| crystal | symmetry | system | experiment | functional | remark | highest zone-center phonon frequency [cm⁻¹] |
|---|---|---|---|---|---|---|
| As2Te3 | - | sheet | - | CHGNet 0.3.0 (machine-learned potential) | without LO-TO splitting | 193 |
| Cd2SSe | P3m1 | - | - | PBEsol | without LO-TO splitting | 262 |
| PtK2C2 | P-3m1 | [11-20] axis strained by +3%, remaining dimensions unchanged | unstrained PtK2C2 (P-3m1): highest zone-centre phonon 1840 cm⁻¹ (powder, Raman) | PBE | without LO-TO splitting | 1775 |
| Zr3Si3N8 | P-6 | in the Ti3Si3N8 lattice | - | PBE | without LO-TO splitting | 995 |
| AgSn | P63/mmc | - | - | PET-OMAD-S (machine-learned potential) | without LO-TO splitting | 189 |
| ordered Sc0.25Ga0.25Al0.5N | Pm | biaxially strained by -1.6% in the (001) plane | - | PBE | without LO-TO splitting | 717 |
| SrO | P4/nmm | - | SrO (Fm-3m): highest zone-centre phonon 227 cm⁻¹ (infrared dielectric response) | LDA | without LO-TO splitting | 388 |
| TaS2 | - | 2D sheet | - | PBE | without LO-TO splitting | 385 |
| WB4 | Immm | +1.5% biaxial strain in the (001) plane, other dimensions held | - | MACE-MPA-0 (machine-learned potential) | without LO-TO splitting | 807 |
| YB6 | Pm-3m | - | - | LDA | without LO-TO splitting | 1386 |
| ordered Hf0.5Ti0.5O2 | P-4m2 | in the HfZrO4 lattice | - | SevenNet-l3i5 (machine-learned potential) | without LO-TO splitting | 615 |
| Zn2AsI | P-6m2 | - | - | PET-OMAD-S (machine-learned potential) | without LO-TO splitting | 193 |
| ZrS2 | P-3m1 | - | highest zone-centre phonon 334 cm⁻¹ (1T trigonal, 300 K, micro-Raman spectroscopy) | LDA | without LO-TO splitting | 329 |
| Ga2AsBi | P-4m2 | -2.25% biaxial strain in the (110) plane | - | AM05 | without LO-TO splitting | 233 |
| CsCl-type MoTa | - | - | - | r2SCAN | without LO-TO splitting | 227 |
| Au3La | P4/mmm | - | - | PBEsol | without LO-TO splitting | 138 |
| SnSe | - | 2D sheet | - | r2SCAN | doubtful: it relaxed to a cell whose proportions differ from the given one's by over 8%; without LO-TO splitting | 205 |
| Ba3Sn2O7 | I4/mmm | - | - | rigid-ion Morse (force field) | without LO-TO splitting | 674 |
| 3C-SiC | F-43m | at 12 GPa | SiC (3C (zinc blende), F-43m) at ambient pressure: highest zone-centre phonon 797.5 cm⁻¹ (292 K, FTIR reflectance) | PBEsol | without LO-TO splitting | 834 |
| ordered Ge0.75Si0.25 | P-3m1 | [0001] axis strained by +1.6%, remaining dimensions unchanged | - | RPBE | without LO-TO splitting | 365 |
| K2Pb2PSb | P3m1 | - | - | PBE | without LO-TO splitting | 225 |
| Tl2Te5 | I4/m | - | - | PW91 | without LO-TO splitting | 140 |
| InPdAu2 | P3m1 | - | - | SevenNet-l3i5 (machine-learned potential) | without LO-TO splitting | 186 |
| ordered Si0.5Ge0.5 | I-4m2 | biaxially strained by -1.6% in the (001) plane | Si0.5Ge0.5 (diamond-type random alloy, Fd-3m): highest zone-centre phonon 490 cm⁻¹ (film, 300 K, Raman scattering) | PET-OMAD-S (machine-learned potential) | without LO-TO splitting | 476 |
| PrLaCF | R3m | - | - | SevenNet-l3i5 (machine-learned potential) | without LO-TO splitting | 372 |
| ZrGeO4 | R-3m | - | ZrGeO4 (I41/a): highest zone-centre phonon 802 cm⁻¹ (powder, Raman spectroscopy) | MACE-MPA-0 (machine-learned potential) | doubtful: it relaxed to a cell whose proportions differ from the given one's by over 8%; without LO-TO splitting | 557 |
| ReMo3S8 | Imm2 | - | - | GFN1-xTB (tight binding) | doubtful: it relaxed to a cell whose proportions differ from the given one's by over 8%; without LO-TO splitting | 402 |
| Bi2LaO4Cl | P4/mmm | +0.75% shear, axes [110] and [001] | - | PET-OMat-S (machine-learned potential) | without LO-TO splitting | 520 |
| Ti2HfPb3O9 | Cmmm | - | - | MACE-MPA-0+D3(BJ) (machine-learned potential) | without LO-TO splitting | 814 |
| Be | P63/mmc | biaxially strained by -0.8% in the (0001) plane | - | PBEsol | without LO-TO splitting | 710 |
| HfSn2GeO8 | Pmmm | - | - | PBEsol | without LO-TO splitting | 821 |
| LaCuNCl | R3m | - | - | PBE | without LO-TO splitting | 637 |